DFT-LDA run on Cl₂CuF₂In (No. 99) finished: enthalpy of formation = -1.43 eV per atom
DFT (PBEsol) run on TiNb (Pmm2) finished: enthalpy of formation = 0.12 eV per atom
MACE-MPA-0 (machine-learned potential) run on CdO₃Zn₂ (No. 156) finished: enthalpy of formation = -1.39 eV per atom
revPBE run on C₂NbTa (No. 12), C2/m atomic arrangement (remark: doubtful: it includes the strain energy of another functional's geometry) finished: enthalpy of formation = -0.63 eV per atom
DFT (r2SCAN) run on AlBN₂ (No. 189) (remark: doubtful: it includes the strain energy of another functional's geometry) finished: enthalpy of formation = -1.08 eV per atom
PET-MAD-S 1.6 (machine-learned potential) run on InGa2BP4 (P3m1), P3m1 order with 30% unlike pairs finished: enthalpy of formation = -0.21 eV per atom
RPBE run on antiperovskite CInSc₃ finished: enthalpy of formation = -0.70 eV per atom
SevenNet-l3i5 (machine-learned potential) run on Cd₂Hg₃MgSe₆ (No. 156) finished: enthalpy of formation = -0.51 eV per atom
revTPSS run on L11 PtCo (R-3m) (remark: not the ground state) finished: enthalpy of formation = 0.03 eV per atom; vs measured: PtCo (P4/mmm): formation enthalpy = -25 kJ/mol (thermochemical compilation)
r²SCAN+D3(BJ) run on AgAl₃Na₂O₆ (No. 12), C2/m site ordering, fraction of unlike pairs = 56% finished: enthalpy of formation = -2.57 eV per atom
DFT (r2SCAN) run on K4PCl (P-6m2) (remark: doubtful: it includes the strain energy of another functional's geometry) finished: enthalpy of formation = -0.88 eV per atom
SevenNet-0+D3(BJ) (machine-learned potential) run on Al₃As₂Sb (No. 156) finished: enthalpy of formation = -0.30 eV per atom
PET-OMat-S+D3(BJ) (machine-learned potential) run on Bi₆PbTe₁₀ (No. 166) finished: enthalpy of formation = -0.24 eV per atom; vs measured: formation enthalpy = -333 kJ/mol (298 K)
SevenNet-0 (machine-learned potential) run on In₂O₃ (indium oxide) (No. 62) finished: enthalpy of formation = -1.42 eV per atom; vs measured: In2O3 (bixbyite, Ia-3): formation enthalpy = -926 kJ/mol
PET-OMat-S (machine-learned potential) run on CrRb₄S₄ (No. 215) finished: enthalpy of formation = -0.95 eV per atom
optB88-vdW run on CGeSiSn (No. 25) finished: enthalpy of formation = 0.50 eV per atom
DFT (r2SCAN) run on inverse perovskite Ca₃OSn finished: enthalpy of formation = -1.82 eV per atom
DFT-LDA run on C₂Ge₂Si₃Ta (No. 156) finished: enthalpy of formation = 0.18 eV per atom
DFT (PBEsol) run on FeGeNiSi (No. 4) (remark: doubtful: it includes the strain energy of another functional's geometry) finished: enthalpy of formation = -0.33 eV per atom
DFT (PBE) run on GaN₈Sc₆Y (No. 6) (remark: doubtful: it includes the strain energy of another functional's geometry) finished: enthalpy of formation = -1.60 eV per atom
DFT (PBEsol) run on Al₅As₅In₂Sb₂ (No. 160) finished: enthalpy of formation = -0.25 eV per atom
DFT (r2SCAN) run on Hf₃NbO₈ (No. 38) finished: enthalpy of formation = -3.54 eV per atom
DFT (PBE) run on Li6AsO5Cl (F-43m) (remark: doubtful: it includes the strain energy of another functional's geometry) finished: enthalpy of formation = -1.87 eV per atom
DFT-LDA run on Ta3Nb5 (Pmmm) finished: enthalpy of formation = 0.00 eV per atom
DFT (r2SCAN) run on Co₂PtRh (No. 166) (remark: doubtful: it includes the strain energy of another functional's geometry) finished: enthalpy of formation = 0.00 eV per atom
DFT (PBE) run on AlIn₄Sb₅ (No. 160) finished: enthalpy of formation = -0.12 eV per atom
vdW-DF-cx run on PtReSe₂Te₂ (No. 6) finished: enthalpy of formation = 0.01 eV per atom
RPBE+D3 run on Au₄BeSe₆ (No. 166) (remark: doubtful: it includes the strain energy of another functional's geometry) finished: enthalpy of formation = 0.04 eV per atom
DFT-LDA run on S₃TeW₂ (No. 26) (remark: doubtful: it includes the strain energy of another functional's geometry) finished: enthalpy of formation = -0.77 eV per atom
PBE+D3 run on Bi4PO4I (C2/m) finished: enthalpy of formation = -0.71 eV per atom
PBE+D3(BJ) run on AsBi₃Se₃Te₃ (No. 160) finished: enthalpy of formation = -0.25 eV per atom
r²SCAN+SOC run on GeTi (No. 119) (remark: doubtful: it includes the strain energy of another functional's geometry) finished: enthalpy of formation = -0.34 eV per atom